crystal  space group  system  experiment  theory  result
Y3PS2  P-3m1  (11-20) surface, 3.9 Å film  -  r²SCAN  E_vac − E_F 2.6 eV
Y6As5S  C2/m  Gd substituting for Y (site 2 of 2), 1 in 18  -  GGA-PBEsol  average DOS within approximately ±0.4 eV of the Fermi level 0.202 states/eV per atom; spin polarisation in the vicinity of the Fermi level -10.85 %; net magnetic moment of the simulation cell (spin only) 6.955 μB; maximum spin magnetic moment on a single atom 6.936 μB
LaScNi2Ga2  P-3m1  neutral vacancy on the Sc sublattice, 24 atoms/cell  -  HSE  average DOS within approximately ±0.4 eV of the Fermi level 0.622 states/eV per atom
Fr2SnI4(100) surface  I4/mmm  d_slab = 12.3 Å  -  r²SCAN  surface energy σ 0.1 J m-2
Ba2Mg6Sn3  P-62m  (10-10) surface, 7.6 Å film  -  r²SCAN  average DOS within approximately ±0.2 eV of the Fermi level 0.335 states/eV per atom
ScSb3Se3Te3  Cm  -  -  DD-RSH-CAM  computed largest E_g near the Fermi energy 0.633 eV; computed gap between the highest occupied and lowest unoccupied levels 0.633 eV
Ta5Mo3(110) surface  P4/mmm  d_slab = 6.8 Å  -  GGA-PBEsol  E_vac − E_F 4.7 eV
Ag2GeS3  P21/c  -  Ag2GeS3 (Cmc21): band gap = 1.98 eV (optical absorption edge)  HLE16  computed band-gap energy 2.3 eV
InGeS3  P-31m  sheet, number of layers: 4  -  HSE06+D3  energy of cleavage 0.2 J m-2
Ag2Cu3F8  C2/m  (110) surface, 10.2 Å film  -  HSE  E_vac − E_CBM 4.2 eV
ordered Mg0.5Hg0.5Te  I-42d  -  -  N12  elastic tensor component C13 30.86 GPa; elastic tensor component C33 47.99 GPa; elastic tensor component C44 18.69 GPa; VRH Poisson's ratio 0.336; speed of sound (longitudinal, polycrystalline) 3.038 km/s; aggregate shear-wave velocity V_S 1.510 km/s
ZnSe(010) surface  Pmmn  d_slab = 18.4 Å  ZnSe (F-43m): ionisation energy = 6.82 eV (vacuum-cleaved surface)  mBEEF  ionization energy 6.0 eV